[GW (G0W0 from PBE)] Ru₂GeSi (space group #4) (remark: doubtful: the step to a band edge, which was taken from another method's bands, may not hold here): calculated band gap = 0.30 eV; vs experiment: RuSi0.5Ge0.5 (alloy, P213): band gap = 0.2 eV (electrical transport)
[PET-OMat-S (machine-learned potential)] zinc-blende CdS: shear modulus (Hill average) = 18.35 GPa, Young's modulus (Hill average) = 49.40 GPa, elastic constant C11 = 67.61 GPa, elastic constant C12 = 46.46 GPa, elastic constant C44 = 26.53 GPa; vs experiment: CdS (P63mc): shear modulus = 15 GPa, Young's modulus = 45 GPa
[PBE] Hf₂SrBaO₆ (space group #25), pressurized to 3 GPa: electron effective mass = 0.46 electron masses
[PBE] NbAg₃Se₄ (space group #215): hole mass (harmonic mean over directions) = 0.667 m_e, shear modulus (Hill average) = 10.75 GPa, Young's modulus (Hill average) = 27.55 GPa, elastic constant C11 = 44.50 GPa, elastic constant C12 = 9.36 GPa